Calculated properties

[DFT-HSE06] Eu₂Co₄AsP₃ in Amm2, orthorhombic: spin polarization around the Fermi energy = 15.41 %, largest atomic spin magnetic moment = 6.888 μ_B
[DFT-r2SCAN] PbHg3Se2Te2 in Cm (remark: without LO-TO splitting): highest-frequency Γ mode without LO–TO splitting = 171 cm-1
[DFT-PBEsol] Sb₃GaAlAs₅ in Cm, monoclinic: highest Gamma-point phonon wavenumber of the calculated cell = 254.5 cm-1
[LAK] LaCuPdIn in R3m, rhombohedral (remark: doubtful: it includes the strain energy of another functional's geometry): formation energy = -0.5 eV/atom
[DD-r2SCANH] ScBiO3 in C2/m: calculated Eg (direct) = 4.597 eV
[r2SCAN+D3(BJ)] S in P3221, +2.4% shear strain between [1-100] and [11-20] (remark: without LO-TO splitting): highest-frequency Γ mode without LO–TO splitting = 507 cm-1 [experiment: unstrained S (orthorhombic S8, Fddd): highest zone-centre phonon = 470 cm⁻¹ (powder, Raman)]
[r2SCAN+D3(BJ)-ATM] K₃Ta₂SbO₉ in P-3m1, trigonal: cell volume per atom = 13 A^3/atom
[DFT-PBEsol] Zn₄SSe₃ in P-43m, cubic, under 2 GPa pressure (remark: without LO-TO splitting): highest-frequency Γ mode without LO–TO splitting = 301 cm-1
[DFT (LDA)] stannite Cu₂HgGeTe₄ in I-42m, tetragonal, constrained to the Cu₂HgSnTe₄ lattice: calculated bandgap = 0.0 eV
[G0W0+BSE] Ga4CO4 in I-4: 589 nm refractive index with excitonic contributions included = 2.025
[DFT-r2SCAN] NbNi₄ in I4/m, tetragonal: mass density = 9.260 g/cm³, nearest-neighbor distance averaged over all atoms = 2.497 Å, unit-cell parameter a = 5.751 Å, cell parameter along the c axis = 3.553 Å, mean Ni-site bond distance (CN = 12) = 2.549 Å
[DFT-HSE06] Ba₃ZnO in Pm-3m, cubic, constrained to the Ca₃ZnO lattice: lowest Γ-point phonon frequency excluding acoustic modes (imaginary reported as negative) = -81.62 cm-1
[HSE06+D3] KH₂I in Pmmn, orthorhombic (remark: without LO-TO splitting): highest-frequency Γ mode without LO–TO splitting = 4342 cm-1
[WC] FePd3 in R-3m: magnetic moment = 1.1 Bohr magnetons per atom [experiment: FePd3 (phase not stated): saturation moment per atom = 1.09 μB (atomically ordered, extrapolated to 0 K and infinite field, magnetic induction)]
[PBEsol+D3(BJ)] Li₂GaF₅ in P4/mmm, tetragonal: cell volume per atom = 13 A^3/atom
[DFT-PBEsol] CdPb3S4 in Pm-3m: compression modulus = 63 GPa
[WC] Mg₂SiGeO₆ in C2/m, monoclinic: formation energy = -2.4 eV/atom
[MGGAC] SrCaNCl in P-6m2, hexagonal: electron effective mass m* = 0.72 m0
[rev-vdW-DF2] Cd₅ZnSeS₃Te₂ in Cm, monoclinic: energy of mixing ΔE_mix (reference states: Cd₅ZnSe₄Te₂ and Cd₅ZnS₄Te₂, both in space group Cm) = -1.033 meV atom⁻¹
[DFT-PBEsol] rock-salt YN in Fm-3m, +1% biaxial strain in the (001) plane: strain energy Es = 3.369 meV atom⁻¹, average in-plane stress (tensile positive) = 3.674 GPa
[HSE03] Zr₃InC in Pm-3m, cubic: polycrystalline Poisson's ratio ν (Hill average) = 0.254, polycrystalline P-wave velocity = 6.017 km s⁻¹, speed of sound (shear waves, polycrystal) = 3.455 km s⁻¹, ΘD (elastic) = 429.0 K
[DFT-PBEsol] CaLa₂Al₂ in Cmmm, orthorhombic: room-temperature resistivity = 97 μΩ-cm
[DFT-HSE06] MgCdZn5Te7 in R3m: calculated Eg (direct) = 1.996 eV
[AM05] Co₈Al₃C in P422, tetragonal (remark: doubtful: it includes the strain energy of another functional's geometry): formation energy = 0.2 eV/atom